With r2SCAN meta-GGA, we obtain for V5Ge3N (space group P63/mcm) a maximum atomic magnetic moment μ_max of 0.98 μB, a μ_0M of 0.00 T, a spin polarization ratio at the Fermi energy (absolute value) of 0.00 % and an energy of the lowest non-ferromagnetic order relative to the ferromagnetic state of -7 meV per magnetic atom. Calculations on Pb2Pt2O7 (space group Fd-3m, No. 227) with r2SCAN meta-GGA yield a maximum atomic magnetic moment μ_max of 0.17 μB, a μ_0M of 0.05 T, a spin polarization ratio at the Fermi energy (absolute value) of 60 % and an energy of the lowest non-ferromagnetic order relative to the ferromagnetic state of 8 meV per magnetic atom. With r2SCAN meta-GGA, we obtain for CuNi6O12 (space group C2/m, No. 12) (remark: the magnetic order is undecided) a maximum atomic magnetic moment μ_max of 0.36 μB, a μ_0M of 0.06 T and a spin polarization ratio at the Fermi energy (absolute value) of 100 %. With r²SCAN+U, we obtain for Cs3MoO4 (space group P-1) (remark: the magnetic order is undecided) a maximum atomic magnetic moment μ_max of 0.46 μB, a μ_0M of 0.06 T and an energy of the lowest non-ferromagnetic order relative to the ferromagnetic state of 0.0 meV per magnetic atom. Calculations on Sr2Ir2O7 (space group Fd-3m) with r2SCAN meta-GGA yield a maximum atomic magnetic moment μ_max of 0.19 μB, a μ_0M of 0.08 T, a spin polarization ratio at the Fermi energy (absolute value) of 57 % and an energy of the lowest non-ferromagnetic order relative to the ferromagnetic state of 5 meV per magnetic atom. With r²SCAN+U, we obtain for TiNbO4 (space group Pnc2, No. 30) (remark: the magnetic order is undecided) a maximum atomic magnetic moment μ_max of 0.70 μB, a μ_0M of 0.17 T and an energy of the lowest non-ferromagnetic order relative to the ferromagnetic state of 1 meV per magnetic atom. Calculations on Sc2TaMnC4 (space group P63/mmc, No. 194) with r2SCAN meta-GGA yield a maximum atomic magnetic moment μ_max of 2.41 μB, a μ_0M of 0.00 T, a spin polarization ratio at the Fermi energy (absolute value) of 0.00 % and an energy of the lowest non-ferromagnetic order relative to the ferromagnetic state of -54.2 meV per magnetic atom. With r²SCAN+U, we obtain for CuPdO2 (space group P42/mmc, No. 131) a maximum atomic magnetic moment μ_max of 0.62 μB, a μ_0M of 0.00 T and an energy of the lowest non-ferromagnetic order relative to the ferromagnetic state of -52 meV per magnetic atom. Calculations on Mn3Cu2As3 (space group I4/mmm) with r2SCAN meta-GGA yield a maximum atomic magnetic moment μ_max of 4.14 μB, a μ_0M of 0.40 T, a spin polarization ratio at the Fermi energy (absolute value) of 23 % and an energy of the lowest non-ferromagnetic order relative to the ferromagnetic state of -92 meV per magnetic atom. Experimentally, Ru2MnGe (Fm-3m) has an ordered moment of 3.8 μB (for Mn, neutron diffraction). With r2SCAN meta-GGA, we obtain for L21 Ru2MnGe a maximum atomic magnetic moment μ_max of 3.37 μB, a μ_0M of 0.00 T, a spin polarization ratio at the Fermi energy (absolute value) of 0.00 % and an energy of the lowest non-ferromagnetic order relative to the ferromagnetic state of -77 meV per magnetic atom. With r2SCAN meta-GGA, we obtain for CoPt8 (space group I4/mmm) a maximum atomic magnetic moment μ_max of 2.35 μB, a μ_0M of 0.37 T, a spin polarization ratio at the Fermi energy (absolute value) of 16 % and an energy of the lowest non-ferromagnetic order relative to the ferromagnetic state of 18 meV per magnetic atom. Calculations on NaYTiNbO6 (space group P21, No. 4) with r²SCAN+rVV10 (remark: the magnetic order is undecided) yield a maximum atomic magnetic moment μ_max of 0.40 μB, a μ_0M of 0.10 T, a spin polarization ratio at the Fermi energy (absolute value) of 100 % and an energy of the lowest non-ferromagnetic order relative to the ferromagnetic state of 1 meV per magnetic atom. Calculations on CuNb2O6 (space group P21/c, No. 14) with r²SCAN+U yield a maximum atomic magnetic moment μ_max of 0.74 μB, a μ_0M of 0.00 T and an energy of the lowest non-ferromagnetic order relative to the ferromagnetic state of -1 meV per magnetic atom. Calculations on MnPd7 (space group P-6m2, No. 187) with r2SCAN meta-GGA yield a maximum atomic magnetic moment μ_max of 4.25 μB, a μ_0M of 0.63 T, a spin polarization ratio at the Fermi energy (absolute value) of 70 % and an energy of the lowest non-ferromagnetic order relative to the ferromagnetic state of 42.3 meV per magnetic atom. Calculations on CaVO(AsO4) (space group P21, No. 4) with r2SCAN meta-GGA (remark: the magnetic order is undecided) yield a maximum atomic magnetic moment μ_max of 1.50 μB, a μ_0M of 0.24 T and an energy of the lowest non-ferromagnetic order relative to the ferromagnetic state of 0.0 meV per magnetic atom. Calculations on Ca2CrRuO6 (space group P21/c) with r²SCAN+U yield a maximum atomic magnetic moment μ_max of 2.27 μB, a μ_0M of 0.00 T and an energy of the lowest non-ferromagnetic order relative to the ferromagnetic state of -157 meV per magnetic atom.